When Al₂NP in P-4m2 (in the unit cell of Ga₂NP) is calculated with GGA-PBEsol (remark: doubtful), the mean density of states in a window of roughly ±0.2 eV centred on EF is 0.092 states/eV per atom.
We ran LDA on YZn in R-3m and found that its mean density of states in a window of roughly ±0.2 eV centred on EF is 1.220 states/eV per atom, its average Fermi velocity is 3.320 10⁵ m/s, its energy relative to the CsCl-type phase is 257.8 meV/atom, its VRH shear modulus G is 19.98 GPa, its VRH Young's modulus is 53.12 GPa and its Voigt-Reuss-Hill Poisson ratio ν_VRH is 0.330.
When Cu₂AlSe₂ in I4/mmm is calculated with BLYP, the mean density of states in a window of roughly ±0.2 eV centred on EF is 0.611 states/eV per atom.
We ran GGA-PBE on ordered Sn₀.₂₅Si₀.₇₅ in C2 (in the unit cell of GeSi₃) and found that its mean density of states in a window of roughly ±0.2 eV centred on EF is 0.216 states/eV per atom.
When PbSn in Pm-3m is calculated with LDA, the mean density of states in a window of roughly ±0.2 eV centred on EF is 0.598 states/eV per atom and the average Fermi velocity is 12.99 10⁵ m/s.
We ran GGA-PBEsol on CuPt₇ in Fm-3m (ε_[110] = +0.5%, uniaxial) and found that its mean density of states in a window of roughly ±0.2 eV centred on EF is 1.202 states/eV per atom, its elastic strain energy is 0.233 meV/atom and its uniaxial tensile stress (negative in compression) is 1.162 GPa.
We ran PW91 on Ni2InSb in Immm (at 4 GPa) and found that its mean density of states in a window of roughly ±0.2 eV centred on EF is 0.540 states/eV per atom and its average Fermi velocity is 4.745 10⁵ m/s.
We ran LDA on Ni2In3 in P-3m1 (+2% biaxial strain in the (0001) plane) and found that its mean density of states in a window of roughly ±0.2 eV centred on EF is 0.356 states/eV per atom and its direction-averaged in-plane stress σip (positive for tension) is 4.069 GPa.
When CuO in P4₂/mmc is calculated with revPBE, the mean density of states in a window of roughly ±0.2 eV centred on EF is 0.569 states/eV per atom and the average Fermi velocity is 2.890 10⁵ m/s.
When HfGeN₂ in P4/mmm is calculated with r²SCAN, the mean density of states in a window of roughly ±0.2 eV centred on EF is 0.342 states/eV per atom and the average Fermi velocity is 7.369 10⁵ m/s.
When MnP in P6₃/mmc is calculated with GGA-PBE (remark: not the ground state), the mean density of states in a window of roughly ±0.2 eV centred on EF is 0.792 states/eV per atom, the average Fermi velocity is 3.179 10⁵ m/s, the spin polarisation of the electronic states near the Fermi level is 4.18 % and the maximum site-projected spin moment is 1.429 μB. Experiment gives MnP (Pnma) an ordered moment of 1.3 μB (for Mn).
We ran GGA-PBEsol on HfVCd in I4mm and found that its mean density of states in a window of roughly ±0.2 eV centred on EF is 0.995 states/eV per atom and its average Fermi velocity is 2.637 10⁵ m/s.